DFT results

1. La2GdO3 (Immm): r2SCAN meta-GGA volume 16.2 Å3/atom
2. NiVO3 (P-1): r2SCAN+U volume 9.8 Å3/atom
3. trigonal Te (P3121): r2SCAN+rVV10 volume 34.2 Å3/atom [measured: volume = 33.99 Å³/atom (diffraction)]
4. LaMn6Ge6 (P6/mmm): r2SCAN meta-GGA volume 15.2 Å3/atom
5. tetragonal tungsten disilicide (I4/mmm): r2SCAN meta-GGA volume 13.4 Å3/atom [measured: volume = 13.48 Å³/atom (diffraction)]
6. Ca5Ga3 (I4/mcm): r2SCAN meta-GGA volume 29.1 Å3/atom
7. BaSeF (C2/m): r2SCAN+rVV10 volume 24.2 Å3/atom
8. Ba5Ta4O15 (P-3m1): r2SCANh volume 14.3 Å3/atom [measured: volume = 14.29 Å³/atom (298 K, diffraction)]
9. Mg2O(OH)2 (P-3m1): r2SCAN+rVV10 volume 8.4 Å3/atom
10. Hf3SiO8 (P-43m): r2SCAN0 volume 10.3 Å3/atom
11. O3-sodium cobalt oxide (R-3m), spin polarization neglected: r2SCAN+U volume 9.3 Å3/atom
12. LiScSb (P4/nmm): r2SCAN meta-GGA volume 21.0 Å3/atom